We ran DFT-r2SCAN on Ir4Sn5 in P-4c2, No. 116 and found that its average volume per atom is 20.0 Å3/atom.
We ran r²SCAN+rVV10 on 1T-ZrTe2 in P-3m1, No. 164 and found that its average volume per atom is 30.9 Å3/atom.
When Ca2GaAlO5 in Ima2, No. 46 is calculated with DFT-r2SCAN, the average volume per atom is 11.5 Å3/atom.
When Mg2Cu in P6222 is calculated with DFT-r2SCAN, the average volume per atom is 17.8 Å3/atom. Experimentally, Mg2Cu (Fddd) has a volume of 18.22 Å³/atom (diffraction).